Calculated properties

Ge2Sn4Se5Te (space group P3m1, no. 156)
functional: PBEsol
volume: 25.5 Å³/atom

AgHfVO5 (space group C2/c, no. 15)
functional: r2SCAN
remark: doubtful: it relaxed to a cell whose proportions differ from the given one's by over 8%
volume: 14.2 Å³/atom

Hg5ZnSe2Te4 (space group P3m1, no. 156)
functional: r2SCAN
volume: 32.3 Å³/atom

Pt4Pd6LiCu (space group I4/mmm, no. 139)
functional: vdW-DF3-opt1
volume: 14.3 Å³/atom

SrSe2 (space group C2/c, no. 15)
functional: PET-OMAD-S (machine-learned potential)
volume: 27.9 Å³/atom

K4BeP2 (space group R-3m, no. 166)
functional: r2SCAN
volume: 32.2 Å³/atom
experimental value: volume 32.36 Å³/atom (diffraction)

SrPd2P2 (space group P4/mmm)
functional: r2SCAN
volume: 17.9 Å³/atom
experimental value: SrPd2P2 (I4/mmm): volume 17.48 Å³/atom (diffraction)

Y5Zn (space group P4/mmm, no. 123)
functional: HISS
volume: 31.0 Å³/atom

InGaAsP (space group P-4m2, no. 115)
functional: HSE06
volume: 24.2 Å³/atom

K3AgBr3I (space group Cm, no. 8)
functional: r2SCAN+SOC
volume: 36.1 Å³/atom

PbZn3TeSe3 (space group Pm)
functional: r2SCAN
volume: 27.0 Å³/atom

CoNiGeSi3 (space group R3m), +1.6% uniaxial strain along [0001]
functional: r2SCAN
volume: 13.3 Å³/atom

Ag2SiSe3 (space group P2_1/c, no. 14)
functional: r2SCAN
volume: 24.4 Å³/atom

ZrRhPdAu (space group Pmmm, no. 47), [010] axis strained uniaxially by +1.6%
functional: r2SCAN+SOC
volume: 16.3 Å³/atom

ZnInGaSe3Te (space group P1, no. 1)
functional: WC
volume: 27.2 Å³/atom

Ir2Ni2GeSi (space group P4mm)
functional: PET-OMat-S (machine-learned potential)
volume: 13.1 Å³/atom